According to DFT (PBE), cubic SrTiO3 (Pm-3m) (remark: without LO-TO splitting) has a highest Γ-point phonon frequency of 509 cm-1. Experimentally, it has a highest zone-centre phonon of 546.1 cm⁻¹ (cubic perovskite, single crystal, 300 K, FTIR reflectivity).
At the MACE-MPA-0 (machine-learned potential) level, Pb2AlTaO6 (P4/mmm) (remark: without LO-TO splitting) shows a highest Γ-point phonon frequency of 676 cm-1.
At the DFT (PBE) level, HfO<sub>2</sub> (hafnium oxide) (P4<sub>2</sub>/nmc) (under uniaxial strain of +1% in the [001] direction) (remark: without LO-TO splitting) shows a highest Γ-point phonon frequency of 659 cm-1. Measurements on unstrained HfO2 (monoclinic, P21/c) find a highest zone-centre phonon of 774 cm⁻¹ (highest Raman-active mode, Raman spectroscopy).
According to DFT (PBEsol), GeCuPF (P4/mmm) (remark: without LO-TO splitting) has a highest Γ-point phonon frequency of 405 cm-1.
At the MACE-MPA-0 (machine-learned potential) level, Sr<sub>2</sub>PtSeO<sub>6</sub> (I4/m) (remark: without LO-TO splitting) shows a highest Γ-point phonon frequency of 521 cm-1.
According to MACE-MPA-0 (machine-learned potential), NdAuAl (P63/mmc) (remark: without LO-TO splitting) has a highest Γ-point phonon frequency of 256 cm-1.
According to DFT (PBE), hexagonal barium titanate (under uniaxial strain of -2% in the [1-100] direction) (remark: without LO-TO splitting) has a highest Γ-point phonon frequency of 754 cm-1. In the lab, unstrained BaTiO3 (P4mm) shows a highest zone-centre phonon of 515 cm⁻¹ (single crystal, Raman).
At the MACE-MPA-0 (machine-learned potential) level, BaPbHf<sub>2</sub>O<sub>6</sub> (P4/mmm) (-1.5% (001) biaxial strain) (remark: without LO-TO splitting) shows a highest Γ-point phonon frequency of 708 cm-1.
According to MACE-MPA-0 (machine-learned potential), Ru<sub>3</sub>Cu<sub>2</sub> (P-3m1) (remark: without LO-TO splitting) has a highest Γ-point phonon frequency of 259 cm-1.
According to PBE+D3(BJ), a sheet of ordered Ge<sub>0.5</sub>Sn<sub>0.5</sub>Se<sub>2</sub> (remark: without LO-TO splitting) has a highest Γ-point phonon frequency of 278 cm-1.
At the DFT (PBEsol) level, InAlO<sub>3</sub> (R3c) (keeping the GaAlO<sub>3</sub> lattice) (remark: without LO-TO splitting) shows a highest Γ-point phonon frequency of 809 cm-1.
At the rev-vdW-DF2 level, Ge<sub>3</sub>SSe<sub>2</sub> (Immm) (remark: without LO-TO splitting) shows a highest Γ-point phonon frequency of 182 cm-1.
According to DFT (PBEsol), ordered Al<sub>0.75</sub>Ga<sub>0.25</sub>Sb<sub>0.5</sub>As<sub>0.5</sub> (Pmm2) (remark: without LO-TO splitting) has a highest Γ-point phonon frequency of 356 cm-1.
At the DFT (PBEsol) level, Sr2TiSnO6 (P4/mmm) (at 6 GPa) (remark: without LO-TO splitting) shows a highest Γ-point phonon frequency of 839 cm-1.
According to PET-MAD-S 1.6 (machine-learned potential), GaAlN2 (P3m1) (remark: without LO-TO splitting) has a highest Γ-point phonon frequency of 714 cm-1.
According to rigid-ion Morse (force field), CuAlSn2O6 (R3) (remark: without LO-TO splitting) has a highest Γ-point phonon frequency of 814 cm-1.
At the MACE-MPA-0 (machine-learned potential) level, Ag<sub>4</sub>PdNiSn<sub>2</sub> (Pm) (remark: without LO-TO splitting) shows a highest Γ-point phonon frequency of 158 cm-1.
At the DFT (PBE) level, AgCrTe2 (R3m) (+1% biaxial strain in the (0001) plane) (remark: without LO-TO splitting) shows a highest Γ-point phonon frequency of 214 cm-1.
At the PET-OMat-S (machine-learned potential) level, ordered Ta<sub>0.5</sub>Nb<sub>0.5</sub>I<sub>4</sub> (P422) (remark: doubtful: it relaxed to a cell whose proportions differ from the given one's by over 8%; without LO-TO splitting) shows a highest Γ-point phonon frequency of 185 cm-1.
At the DFT (r2SCAN) level, 1H-CaAlSi (P-6m2) (+1.5% biaxial strain in the (0001) plane, other dimensions held) (remark: without LO-TO splitting) shows a highest Γ-point phonon frequency of 427 cm-1.
At the DFT (PBEsol) level, 2H-silicon carbide (P6<sub>3</sub>mc) (under 15 GPa pressure) (remark: without LO-TO splitting) shows a highest Γ-point phonon frequency of 888 cm-1. Experiment gives SiC (3-layer polytype, F-43m) at ambient pressure a highest zone-centre phonon of 795 cm⁻¹ (Raman).
At the MACE-MPA-0 (machine-learned potential) level, Pb<sub>2</sub>RuNbO<sub>6</sub> (I4/m) (remark: without LO-TO splitting) shows a highest Γ-point phonon frequency of 665 cm-1.
According to EAM (force field), PdNi<sub>3</sub> (R-3m) (remark: without LO-TO splitting) has a highest Γ-point phonon frequency of 294 cm-1.
According to SevenNet-l3i5+D3(BJ) (machine-learned potential), Li<sub>2</sub>SnN<sub>2</sub> (P-3m1) (remark: without LO-TO splitting) has a highest Γ-point phonon frequency of 557 cm-1.
According to SevenNet-l3i5 (machine-learned potential), NiAuIn (P3m1) (remark: without LO-TO splitting) has a highest Γ-point phonon frequency of 236 cm-1.
According to r2SCAN+rVV10, 1T-titanium diselenide (biaxially strained by -2.4% in the (0001) plane, cell otherwise fixed) (remark: without LO-TO splitting) has a highest Γ-point phonon frequency of 322 cm-1.
At the DFT (r2SCAN) level, Si3Ge2Sn (P3m1) (remark: without LO-TO splitting) shows a highest Γ-point phonon frequency of 471 cm-1.
According to DFT (PBE), ordered Si<sub>2.5</sub>Ge<sub>0.5</sub>C<sub>2</sub> (I-4) (-1% (001) biaxial strain) (remark: without LO-TO splitting) has a highest Γ-point phonon frequency of 769 cm-1.
At the MACE-MPA-0 (machine-learned potential) level, ordered Hf<sub>0.5</sub>Zr<sub>0.5</sub>Sn<sub>0.5</sub>Si<sub>0.5</sub>S<sub>4</sub> (Pmmm) (remark: without LO-TO splitting) shows a highest Γ-point phonon frequency of 394 cm-1.
According to DFT (PBEsol), YSc<sub>2</sub>GaN<sub>4</sub> (I4/mmm) (remark: without LO-TO splitting) has a highest Γ-point phonon frequency of 518 cm-1.
According to PET-OMAD-S (machine-learned potential), Pd2InP (Pmn21) (remark: without LO-TO splitting) has a highest Γ-point phonon frequency of 369 cm-1.
According to PET-MAD-S 1.6 (machine-learned potential), ordered In<sub>0.5</sub>Ga<sub>0.5</sub>P (P3m1) (remark: without LO-TO splitting) has a highest Γ-point phonon frequency of 353 cm-1. In experiments on In0.5Ga0.5P (alloy, F-43m), the highest zone-centre phonon is 372 cm⁻¹ (infrared transmission).